DFT results

r2SCAN gives V2CN (P3m1) an atomic volume of 8.8 Å³/atom.

OFR2 predicts that MgSr2TeO6 (C2/m) has an atomic volume of 12.4 Å³/atom.

PET-OMat-S (machine-learned potential) predicts that BaSi (Pnma) has an atomic volume of 31.6 Å³/atom. As measured, BaSi (Cmcm) has a volume of 30.97 Å³/atom (diffraction).

PET-MAD-S 1.6 (machine-learned potential) gives NbYSe4 (C2/c) (-2% biaxial strain parallel to (010)) an atomic volume of 24.4 Å³/atom.

PBEsol+D3(BJ) gives B3 MgSe (-2.4% biaxial strain parallel to (111)) an atomic volume of 24.7 Å³/atom.

r2SCAN+D3(BJ)-ATM predicts that BiOF (P63mc) has an atomic volume of 13.9 Å³/atom. Experiment gives BiOF (P4/nmm) a volume of 14.66 Å³/atom (diffraction).

LDA gives Al5Ni (P-3m1) an atomic volume of 14.5 Å³/atom.

WC predicts that CdNaClBr2 (P21/m) has an atomic volume of 28.3 Å³/atom.

LDA gives Ti2RuZn (P4/mmm) an atomic volume of 14.1 Å³/atom.

mBEEF gives ScHfZr2 (P4/mmm) an atomic volume of 22.7 Å³/atom.

SevenNet-l3i5 (machine-learned potential) gives H2CdO2 (Cm) an atomic volume of 10.5 Å³/atom. Experiment gives it a volume of 9.85 Å³/atom (diffraction).

PET-OMat-S (machine-learned potential) gives TiNi2As2 (P-3m1) an atomic volume of 15.2 Å³/atom.

PBEsol gives Ba3GeN (Pm-3m) an atomic volume of 31.0 Å³/atom.

PET-OMat-S (machine-learned potential) gives Ge3N4 (I-43d) an atomic volume of 11.6 Å³/atom.

LDA gives Zn2AgAu3 (P4/mmm) an atomic volume of 15.4 Å³/atom.

PET-MAD-S 1.6 (machine-learned potential) predicts that ScY5N6 (C2/m) has an atomic volume of 14.2 Å³/atom.

r2SCAN predicts that ScAcTeO6 (P312) (-1% strain applied along the [0001] axis) has an atomic volume of 14.7 Å³/atom.

mBEEF gives Al3NiCu2 (P4/mmm) an atomic volume of 12.4 Å³/atom.

MACE-MPA-0 (machine-learned potential) gives Pb2SnS2Te (P-3m1) (at 6 GPa) an atomic volume of 26.1 Å³/atom.

HSE06 predicts that GeSi6C (P3m1) has an atomic volume of 17.8 Å³/atom.

WC gives CrP2 (P-6m2) an atomic volume of 14.1 Å³/atom.

r2SCAN predicts that W2GaC (R3m) (+2.4% biaxial strain in the (0001) plane) has an atomic volume of 13.4 Å³/atom.

PBEsol gives Ti3Ta6MoW2 (Immm) an atomic volume of 16.8 Å³/atom.

PBEsol+U gives GaAg3Sr (I4mm) an atomic volume of 22.0 Å³/atom.

LDA gives Ni4W (I4/mmm) an atomic volume of 11.2 Å³/atom. In the lab, Ni4W (I4/m) shows a volume of 11.67 Å³/atom (diffraction).

PET-OMat-S (machine-learned potential) gives PtNi3Nb2 (C2) an atomic volume of 14.0 Å³/atom.

HISS+SOC gives Y2BaO4 (Fd-3m) an atomic volume of 17.4 Å³/atom.

HSE06 gives Al5P3BiSb (R3m) an atomic volume of 24.2 Å³/atom.

rVV10 predicts that N2S3O (Cc) (P = 4 GPa) has an atomic volume of 15.5 Å³/atom.

MS2 predicts that Pd2MgCaSi2 (P-3m1) has an atomic volume of 18.2 Å³/atom.

HISS predicts that In6AsP2Sb3 (C2/m) has an atomic volume of 24.2 Å³/atom.

HSE06+D3(BJ) predicts that SnScTe3 (P-31m) has an atomic volume of 31.1 Å³/atom.